Calculated properties

CdMgLi2P2 (P-4m2, #115) by Boltzmann equation in the hybrid HSE06 -> κC/(κP + κC) at 300 K (phonon BTE, HSE06) 4.27 %, ratio of largest to smallest principal lattice thermal conductivity at 300 K from the phonon Boltzmann equation at the HSE06 level 1.25, min. principal κL (300 K, BTE, HSE06) 3.14 W m⁻¹ K⁻¹, HSE06-BTE average phonon linewidth normalized by frequency at 300 K 2.19 %, Tr(κph)/3 at 300 K at the HSE06 level 3.67 W m⁻¹ K⁻¹
VSnO4 (Cmmm, #65) by Boltzmann equation in the hybrid HSE06 -> κC/(κP + κC) at 300 K (phonon BTE, HSE06) 2.35 %, HSE06 average phonon linewidth-to-frequency ratio at 300 K 2.2 %
Zn2SrO3 (Immm, #71) by Boltzmann equation in the hybrid HSE06 -> κC/(κP + κC) at 300 K (phonon BTE, HSE06) 11.80 %, ratio of largest to smallest principal lattice thermal conductivity at 300 K from the phonon Boltzmann equation at the HSE06 level 1.19, min. principal κL (300 K, BTE, HSE06) 3.64 W m⁻¹ K⁻¹, HSE06-BTE average phonon linewidth normalized by frequency at 300 K 5.58 %, direction-averaged lattice thermal conductivity κ_lat at 300 K from the HSE06 phonon BTE 4.00 W m⁻¹ K⁻¹, directionally averaged HSE06 κL at 300 K with 20 nm grains 2.43 W m⁻¹ K⁻¹
inverse spinel Cd2SnO4 (Imma) by Boltzmann equation in the hybrid HSE06 -> κC/(κP + κC) at 300 K (phonon BTE, HSE06) 4.00 %, ratio of largest to smallest principal lattice thermal conductivity at 300 K from the phonon Boltzmann equation at the HSE06 level 1.32, min. principal κL (300 K, BTE, HSE06) 8.07 W m⁻¹ K⁻¹, HSE06-BTE average phonon linewidth normalized by frequency at 300 K 2.00 %, direction-averaged lattice thermal conductivity κ_lat at 300 K from the HSE06 phonon BTE 9.20 W m⁻¹ K⁻¹, directionally averaged HSE06 κL at 300 K with 20 nm grains 3 W m⁻¹ K⁻¹
orthorhombic LaBO3 by Boltzmann equation in the hybrid HSE06 -> κC/(κP + κC) at 300 K (phonon BTE, HSE06) 10.71 %, ratio of largest to smallest principal lattice thermal conductivity at 300 K from the phonon Boltzmann equation at the HSE06 level 1.02, min. principal κL (300 K, BTE, HSE06) 3.13 W m⁻¹ K⁻¹, HSE06-BTE average phonon linewidth normalized by frequency at 300 K 3.07 %, Tr(κph)/3 at 300 K at the HSE06 level 3.16 W m⁻¹ K⁻¹
MgGeAs2 (I-42d) by Boltzmann equation in the hybrid HSE06 -> κC/(κP + κC) at 300 K (phonon BTE, HSE06) 1.00 %, ratio of largest to smallest principal lattice thermal conductivity at 300 K from the phonon Boltzmann equation at the HSE06 level 1.14, min. principal κL (300 K, BTE, HSE06) 15.05 W m⁻¹ K⁻¹, HSE06-BTE average phonon linewidth normalized by frequency at 300 K 0.60 %, Tr(κph)/3 at 300 K at the HSE06 level 15.7 W m⁻¹ K⁻¹
Lu2NiMnO6 (P21/c) by Boltzmann equation in the hybrid HSE06 -> κC/(κP + κC) at 300 K (phonon BTE, HSE06) 6.15 %, HSE06-BTE average phonon linewidth normalized by frequency at 300 K 1.85 %
VO (Pmmn, #59) by Boltzmann equation in the hybrid HSE06 -> κC/(κP + κC) at 300 K (phonon BTE, HSE06) 0.19 %, HSE06 average phonon linewidth-to-frequency ratio at 300 K 0.6 %
α-MnMoO4-type VCrO4 by Boltzmann equation in the hybrid HSE06 -> κC/(κP + κC) at 300 K (phonon BTE, HSE06) 4.51 %, HSE06-BTE average phonon linewidth normalized by frequency at 300 K 1.22 %
SnMgN2 (Pna2_1, #33) by Boltzmann equation in the hybrid HSE06 -> κC/(κP + κC) at 300 K (phonon BTE, HSE06) 0.20 %, ratio of largest to smallest principal lattice thermal conductivity at 300 K from the phonon Boltzmann equation at the HSE06 level 1.09, min. principal κL (300 K, BTE, HSE06) 44.91 W m⁻¹ K⁻¹, HSE06-BTE average phonon linewidth normalized by frequency at 300 K 0.36 %, Tr(κph)/3 at 300 K at the HSE06 level 46.7 W m⁻¹ K⁻¹
Cu3Y3Sb4 (I-43d, #220) by Boltzmann equation in the hybrid HSE06 -> κC/(κP + κC) at 300 K (phonon BTE, HSE06) 9.35 %, ratio of largest to smallest principal lattice thermal conductivity at 300 K from the phonon Boltzmann equation at the HSE06 level 1.00, min. principal κL (300 K, BTE, HSE06) 2.54 W m⁻¹ K⁻¹, HSE06-BTE average phonon linewidth normalized by frequency at 300 K 1.02 %, Tr(κph)/3 at 300 K at the HSE06 level 2.54 W m⁻¹ K⁻¹; vs measured: thermal conductivity = 3.8 W/(m K) (300 K, less the electrons' part)
K2NiF4-type ZrBa2O4 by Boltzmann equation in the hybrid HSE06 -> κC/(κP + κC) at 300 K (phonon BTE, HSE06) 9.86 %, ratio of largest to smallest principal lattice thermal conductivity at 300 K from the phonon Boltzmann equation at the HSE06 level 1.33, min. principal κL (300 K, BTE, HSE06) 2.65 W m⁻¹ K⁻¹, HSE06 average phonon linewidth-to-frequency ratio at 300 K 5.3 %, Tr(κph)/3 at 300 K at the HSE06 level 3.23 W m⁻¹ K⁻¹
Al2Ca6O (C2/m, #12) by Boltzmann equation in the hybrid HSE06 -> κC/(κP + κC) at 300 K (phonon BTE, HSE06) 13.30 %, HSE06 average phonon linewidth-to-frequency ratio at 300 K 4.5 %
ZnCu2GeTeS3 (Cm, #8) by Boltzmann equation in the hybrid HSE06 -> κC/(κP + κC) at 300 K (phonon BTE, HSE06) 1.97 %, ratio of largest to smallest principal lattice thermal conductivity at 300 K from the phonon Boltzmann equation at the HSE06 level 1.24, min. principal κL (300 K, BTE, HSE06) 5.33 W m⁻¹ K⁻¹, HSE06-BTE average phonon linewidth normalized by frequency at 300 K 3.10 %, Tr(κph)/3 at 300 K at the HSE06 level 5.89 W m⁻¹ K⁻¹
Mg3Al2N4 (C2/c) by Boltzmann equation in the hybrid HSE06 -> κC/(κP + κC) at 300 K (phonon BTE, HSE06) 10.63 %, ratio of largest to smallest principal lattice thermal conductivity at 300 K from the phonon Boltzmann equation at the HSE06 level 1.42, min. principal κL (300 K, BTE, HSE06) 7.49 W m⁻¹ K⁻¹, HSE06-BTE average phonon linewidth normalized by frequency at 300 K 1.99 %, Tr(κph)/3 at 300 K at the HSE06 level 8.9 W m⁻¹ K⁻¹
NiZn2SeO6 (C2/c, #15) by Boltzmann equation in the hybrid HSE06 -> κC/(κP + κC) at 300 K (phonon BTE, HSE06) 2.71 %, HSE06-BTE average phonon linewidth normalized by frequency at 300 K 1.62 %
Ca5V3O13 (P63/m) by Boltzmann equation in the hybrid HSE06 -> κC/(κP + κC) at 300 K (phonon BTE, HSE06) 33.00 %, HSE06-BTE average phonon linewidth normalized by frequency at 300 K 3.60 %
wurtzite-derived WZn3N4 by Boltzmann equation in the hybrid HSE06 -> κC/(κP + κC) at 300 K (phonon BTE, HSE06) 0.50 %, ratio of largest to smallest principal lattice thermal conductivity at 300 K from the phonon Boltzmann equation at the HSE06 level 1.24, min. principal κL (300 K, BTE, HSE06) 33.01 W m⁻¹ K⁻¹, HSE06-BTE average phonon linewidth normalized by frequency at 300 K 0.66 %, direction-averaged lattice thermal conductivity κ_lat at 300 K from the HSE06 phonon BTE 36.79 W m⁻¹ K⁻¹, directionally averaged HSE06 κL at 300 K with 50 nm grains 10.0 W m⁻¹ K⁻¹
PbSb2O6-type CaSb2O6 (P-31m, #162) by Boltzmann equation in the hybrid HSE06 -> κC/(κP + κC) at 300 K (phonon BTE, HSE06) 1.58 %, κ_lat anisotropy (most conductive over least conductive direction) at T = 300 K in HSE06 3.07, phonon thermal conductivity κph at 300 K in the direction of poorest heat conduction, calculated with HSE06 5.52 W m⁻¹ K⁻¹, HSE06 average phonon linewidth-to-frequency ratio at 300 K 0.8 %, direction-averaged lattice thermal conductivity κ_lat at 300 K from the HSE06 phonon BTE 13.14 W m⁻¹ K⁻¹
Sn2InNa (P2_12_12_1, #19) by Boltzmann equation in the hybrid HSE06 -> κC/(κP + κC) at 300 K (phonon BTE, HSE06) 14.97 %, ratio of largest to smallest principal lattice thermal conductivity at 300 K from the phonon Boltzmann equation at the HSE06 level 1.39, min. principal κL (300 K, BTE, HSE06) 0.77 W m⁻¹ K⁻¹, HSE06-BTE average phonon linewidth normalized by frequency at 300 K 4.08 %, Tr(κph)/3 at 300 K at the HSE06 level 0.895 W m⁻¹ K⁻¹
Mg2InCr3S8 (R-3m) by Boltzmann equation in the hybrid HSE06 -> κC/(κP + κC) at 300 K (phonon BTE, HSE06) 2.27 %, HSE06-BTE average phonon linewidth normalized by frequency at 300 K 0.71 %
PdBa4O6 (R-3c, #167) by Boltzmann equation in the hybrid HSE06 -> κC/(κP + κC) at 300 K (phonon BTE, HSE06) 12.42 %, ratio of largest to smallest principal lattice thermal conductivity at 300 K from the phonon Boltzmann equation at the HSE06 level 1.24, min. principal κL (300 K, BTE, HSE06) 2.48 W m⁻¹ K⁻¹, HSE06-BTE average phonon linewidth normalized by frequency at 300 K 2.41 %, Tr(κph)/3 at 300 K at the HSE06 level 2.68 W m⁻¹ K⁻¹
ilmenite-type ZnGeO3 by Boltzmann equation in the hybrid HSE06 -> κC/(κP + κC) at 300 K (phonon BTE, HSE06) 4.26 %, ratio of largest to smallest principal lattice thermal conductivity at 300 K from the phonon Boltzmann equation at the HSE06 level 1.59, min. principal κL (300 K, BTE, HSE06) 6.38 W m⁻¹ K⁻¹, HSE06 average phonon linewidth-to-frequency ratio at 300 K 1.9 %, Tr(κph)/3 at 300 K at the HSE06 level 8.91 W m⁻¹ K⁻¹
InCuSeS (I2_12_12_1, #24) by Boltzmann equation in the hybrid HSE06 -> κC/(κP + κC) at 300 K (phonon BTE, HSE06) 1.89 %, ratio of largest to smallest principal lattice thermal conductivity at 300 K from the phonon Boltzmann equation at the HSE06 level 1.07, min. principal κL (300 K, BTE, HSE06) 5.49 W m⁻¹ K⁻¹, HSE06-BTE average phonon linewidth normalized by frequency at 300 K 2.82 %, Tr(κph)/3 at 300 K at the HSE06 level 5.7 W m⁻¹ K⁻¹